{"formula": "Ag2CdSiS4", "sg": "I-42m", "xc": "Boltzmann equation in r2SCAN", "share of the lattice thermal conductivity that is tunnelling between modes at 300 K by the Boltzmann equation in r2SCAN [%]": 25.89, "ratio of the best direction's lattice thermal conductivity to the worst's at 300 K by the Boltzmann equation in r2SCAN": 1.36, "lattice thermal conductivity in its worst direction at 300 K by the Boltzmann equation in r2SCAN [W/(m K)]": 0.49, "mean width of the phonons, as a share of their frequency, at 300 K by the Boltzmann equation in r2SCAN [%]": 6.44, "mean lattice thermal conductivity at 300 K by the Boltzmann equation in r2SCAN [W/(m K)]": 0.61}
{"formula": "V2P", "sg": "Pnma", "case": "(112) surface", "xc": "r²SCAN", "surface energy [J/m2]": 2.0}
{"formula": "NdBi3O4Cl4", "sg": "Pmm2", "xc": "r²SCAN", "density [g/cm³]": 7.12, "energy above competing phases [meV/atom]": -8}
{"formula": "Cu4HfTe4", "sg": "I-42m", "xc": "r²SCAN", "electronic permittivity": 9.62, "lowest optical vibration at Γ [cm⁻¹]": 63, "highest vibration at Γ, with the longitudinal shift [cm⁻¹]": 217, "mean frequency of the polar vibrations [cm⁻¹]": 154, "least principal static permittivity": 10.3}
{"formula": "HgIn4P4S", "sg": "R3m", "xc": "perturbation theory (r2SCAN)", "electronic permittivity, as AMSET was given it": 9.6}
{"formula": "Na2Co12Si7", "sg": "P-6", "xc": "r²SCAN", "largest atomic moment [μB]": 1.25, "magnetisation [T]": 0.00, "size of the spin polarisation at Fermi level [%]": 0.00, "lead of parallel spins over the best other order [meV per magnetic atom]": -10}
{"formula": "B3 magnesium telluride", "xc": "HSE06", "calculated least direct gap [eV]": 3.32, "lab value": "band gap = 3.5 eV (quoted in the Experimental column of Table 1)"}
{"formula": "Ti4Re3Al", "sg": "Pmmm", "xc": "r²SCAN", "formation energy [eV/atom]": -0.5}
{"formula": "Na3NiO3", "sg": "P-1", "xc": "r²SCAN", "remark": "without scattering by spins", "lattice thermal conductivity along a at 300 K by the Boltzmann equation in r2SCAN [W/(m K)]": 2.40, "lattice thermal conductivity along b at 300 K by the Boltzmann equation in r2SCAN [W/(m K)]": 2.87, "lattice thermal conductivity along c at 300 K by the Boltzmann equation in r2SCAN [W/(m K)]": 2.64, "mean lattice thermal conductivity with one isotope of each element at 300 K by the Boltzmann equation in r2SCAN [W/(m K)]": 2.65, "lattice thermal conductivity in its best direction at 300 K by the Boltzmann equation in r2SCAN [W/(m K)]": 2.93}
{"formula": "YFe4Al", "sg": "F-43m", "xc": "r2SCAN, quasi-harmonic to first order", "mean linear thermal expansion at 300 K by r2SCAN [10⁻⁶/K]": 11.53, "mean linear thermal expansion from 300 to 1000 K by r2SCAN [10⁻⁶/K]": 11.9, "mean Grüneisen parameter at 300 K by r2SCAN": 1.26, "thermal pressure coefficient at 300 K by r2SCAN [MPa/K]": 3.35}
{"formula": "Gd2WO6", "sg": "P212121", "xc": "Boltzmann equation in the hybrid HSE06", "remark": "without scattering by spins", "ratio of the best direction's lattice thermal conductivity to the worst's at 300 K by the Boltzmann equation in HSE06": 1.02, "lattice thermal conductivity in HSE06 at 300 K in the worst direction [W/(m K)]": 2.95, "mean lattice thermal conductivity at 300 K by the Boltzmann equation in HSE06 [W/(m K)]": 2.99}
{"formula": "Y2Ga", "sg": "Pnma", "xc": "r2SCAN+rVV10", "formation energy [eV/atom]": -0.5}
{"formula": "TiRhAs", "sg": "Pnma", "xc": "PBEsol", "net magnetic moment [μB/atom]": 0.0}
{"formula": "TlTeI3", "sg": "P21/c", "xc": "r2SCAN+rVV10", "shear modulus [GPa]": 6, "Young's modulus [GPa]": 15}
{"formula": "InCrCl6", "sg": "C2", "case": "(11-2) slab", "xc": "r²SCAN", "surface energy [J/m2]": 0.2}
{"formula": "Zn2Ga2O5", "sg": "Cmcm", "xc": "r²SCAN", "shear modulus [GPa]": 32, "Young's modulus [GPa]": 83}
{"formula": "Ti2VPd", "sg": "P4/mmm", "xc": "G0W0@r2SCAN", "lifetime of electrons at 2 eV by G0W0 [fs]": 4.1, "inelastic mean free path of electrons at 2 eV by G0W0 [nm]": 0.7, "inelastic mean free path of electrons at 5 eV by G0W0 [nm]": 0.5, "lifetime of holes at 2 eV by G0W0 [fs]": 3.1, "inelastic mean free path of holes at 2 eV by G0W0 [nm]": 0.7}
{"formula": "Y6Ag2In", "sg": "Immm", "xc": "r²SCAN", "shear modulus [GPa]": 21, "Young's modulus [GPa]": 56}
{"formula": "Zr2Fe3Si", "sg": "P63/mmc", "case": "(11-22) slab", "xc": "r²SCAN", "surface energy [J/m2]": 2.3}
{"formula": "MgCoSiO4", "sg": "Pnma", "xc": "r2SCAN+U", "bulk modulus [GPa]": 141}
{"formula": "Nb4BeC2", "sg": "Cmcm", "xc": "linear response in r2SCAN", "electron-phonon coupling λ": 0.35}
{"formula": "trigonal magnesium bismuthide", "case": "(0001) slab", "xc": "r2SCAN+rVV10", "ionization energy [eV]": 4.0}
{"formula": "Fe8Al", "sg": "I4/mmm", "case": "(301) surface", "xc": "r²SCAN", "work function [eV]": 4.8}
{"formula": "ZrFe3Ge2", "sg": "P63/mmc", "xc": "r²SCAN", "ratio of the second-greatest to the greatest of the three principal plasma energies": 1, "share of sunlight that a flat surface absorbs [%]": 43, "transmittance of daylight through a film 10 nm thick [%]": 26, "plasmonic quality −ε1/ε2 at 300 nm": 0.00, "reflectance at 300 nm [%]": 39, "contrast of the reflectance between polarisations at 300 nm [points]": 3}
{"formula": "Ba4Nb3O12", "sg": "P63mc", "case": "(11-20) surface", "xc": "r²SCAN", "surface energy [J/m2]": 0.6}
{"formula": "orthorhombic scandium molybdate", "xc": "r²SCAN", "formation energy [eV/atom]": -2.7}
{"formula": "ordered Hg0.75Zn0.25S", "sg": "P-43m", "case": "temperature: 300, mass of: Zn, mass: 200.6", "xc": "Boltzmann equation in r2SCAN+rVV10, with Zn's mass set to 200.6", "mean lattice thermal conductivity at 300 K by the Boltzmann equation in r2SCAN, with one element's mass changed [W/(m K)]": 0.74, "lattice thermal conductivity in its best direction at 300 K by the Boltzmann equation in r2SCAN, with one element's mass changed [W/(m K)]": 0.74, "lattice thermal conductivity in its worst direction at 300 K by the Boltzmann equation in r2SCAN, with one element's mass changed [W/(m K)]": 0.74, "ratio of the best direction's lattice thermal conductivity to the worst's at 300 K by the Boltzmann equation in r2SCAN, with one element's mass changed": 1.00, "mean lattice thermal conductivity with one isotope of each element at 300 K by the Boltzmann equation in r2SCAN, with one element's mass changed [W/(m K)]": 0.74, "mean width of the phonons, as a share of their frequency, at 300 K by the Boltzmann equation in r2SCAN, with one element's mass changed [%]": 6.98}
{"formula": "Cu2ZnMn3O8", "sg": "P4332", "xc": "r2SCAN+U", "remark": "without scattering by spins", "lattice thermal conductivity along a at 300 K by the Boltzmann equation in r2SCAN+U [W/(m K)]": 5.45, "lattice thermal conductivity along b at 300 K by the Boltzmann equation in r2SCAN+U [W/(m K)]": 5.45, "lattice thermal conductivity along c at 300 K by the Boltzmann equation in r2SCAN+U [W/(m K)]": 5.45, "lattice thermal conductivity in its best direction at 300 K by the Boltzmann equation in r2SCAN+U [W/(m K)]": 5.45, "mean lattice thermal conductivity with one isotope of each element at 300 K by the Boltzmann equation in r2SCAN+U [W/(m K)]": 5.48}
{"formula": "spinel zinc indate", "sg": "Fd-3m", "xc": "r²SCAN", "volume [Å³/atom]": 13}
{"formula": "Fe2Al9", "sg": "P21/c", "xc": "r²SCAN", "remark": "the magnetic order is undecided", "largest atomic moment [μB]": 0.44, "magnetisation [T]": 0.06, "size of the spin polarisation at Fermi level [%]": 17, "lead of parallel spins over the best other order [meV per magnetic atom]": 4}
{"formula": "Fe9O10", "sg": "P-1", "case": "gap: HSE06, wavelength: 496, thickness: 200", "xc": "r2SCAN+U with independent particles and HSE06's gap", "absorption coefficient at 496 nm [per μm]": 3.85, "limiting solar efficiency of a film 200 nm thick [%]": 21.2, "electronic permittivity by independent particles": 5.32}
{"formula": "orthorhombic lanthanum indate", "xc": "r2SCAN+rVV10", "bulk modulus [GPa]": 164}